Compound	Space group	Case	Functional	Remark	Result	observed
NbWMo2S8	Pmm2	at 1.5 GPa	PBE+D3(BJ)	-	a-axis lattice constant 3.176 Å; cell parameter along the b axis 11.74 Å; unit cell dimension c 5.506 Å; D_calc 5.866 g/cm^3; mean nearest-neighbour distance 2.403 Å; minimum first-shell coordination distance d_min of S 2.399 Å	-
ThTc2Si2	I4/mmm	+1.6% biaxial strain in the (001) plane	PBEsol	doubtful	E_strain 2.843 meV atom⁻¹	-
W4S5Te3	Pm	-	PBE+D3(BJ)	-	reciprocal of the direction-averaged inverse hole effective mass 0.756 m0	-
PbMg2Se3	P-3m1	-	RPBE	without LO-TO splitting	highest phonon wavenumber at q = 0 (without LO–TO splitting) 295 cm-1	-
ordered Ga₀.₅Al₁.₅O₃	R3	[11-20], [0001] shear strain component = +1.8%	PBEsol	-	E_strain 1.091 meV atom⁻¹; shear stress σs 2.190 GPa	-
LiNbO3-type MgSiO₃	-	-	MACE-MPA-0 (machine-learned potential)	-	Hill-averaged shear modulus GH 133.8 GPa; Young's modulus (Voigt–Reuss–Hill average) 332.8 GPa; C11 447.0 GPa; C12 151.5 GPa; C13 99.79 GPa; C33 367.5 GPa	MgSiO3 (perovskite): shear modulus 175 GPa (aggregate average, Brillouin spectroscopy); MgSiO3 (phase not stated): Young's modulus 90 GPa (ceramic)
MoTe2	P21/m	+1% uniaxial strain along [010]	r²SCAN+D3(BJ)	-	a-axis lattice constant 6.317 Å; cell parameter along the b axis 3.529 Å; unit cell dimension c 13.86 Å; D_calc 7.556 g/cm^3; mean nearest-neighbour distance 2.735 Å; minimum first-shell coordination distance d_min of Te 2.698 Å	MoTe2 (1T' monoclinic, P21/m): a = 6.32, b = 3.469, c = 13.86 Å (single crystal, 300 K, single-crystal X-ray diffraction, on the paper's own axes); unstrained MoTe2 (β, monoclinic, P21/m): density 7.67 g/cm³
AgK₅Se₃	P-62m	-1.5% equibiaxial strain in (0001)	HSE06@PBE	-	calculated Eg^dir 2.022 eV	-
BiCaLi	F-43m	-	revPBE	-	lowest q = 0 optical phonon frequency ν_opt (minus sign if imaginary) 155.3 cm-1	-
Cd₂AsCl	R3m	+2.4% equibiaxial strain in (0001)	PBEsol	-	relative change in the (0001) interplanar spacing -2.155 %	-
Ta₂LiCsO₆	Fm-3m	pressure: 2.5 GPa	GLLB-SC	-	calculated bandgap 4.06 eV	-
GeO	-	ultrathin sheet	PBE	-	conduction band minimum below the vacuum level 2.80 eV	-